Crystal, Symmetry, Case, Functional, V/N [Å³/atom], observed
NbSe2Te2Zr, Cm, -, rev-vdW-DF2, 25.5, -
CHCl3, P6_3, under 3 GPa pressure, r2SCAN+D3(BJ), 16.9, -
ordered Mo1.5W1.5Si, R32, -, r2SCAN meta-GGA, 14.7, -
Sc2Rh4Ag2B, I4/mmm, -, DFT (PBEsol), 14.5, -
C18H10Cl2O2S2, P-1, under 2 GPa pressure, HSE06+D3, 10.2, "C18H10Cl2O2S2 (P-1) at ambient pressure: volume 11.20 Å³/atom (130 K, diffraction)"
ordered Mg0.2Cd0.8S0.6Te0.4, R3m, "ε_[0001] = +1.5%, uniaxial", r2SCAN meta-GGA, 29.0, -
B2 CoFe, -, "ε_[001] = -0.8%, uniaxial", rVV10, 11.6, unstrained CoFe (Pm-3m): volume 11.66 Å³/atom (diffraction)
LaYAl2O6, Imm2, +1.6% uniaxial strain along [100], PET-OMat-S (machine-learned potential), 10.9, -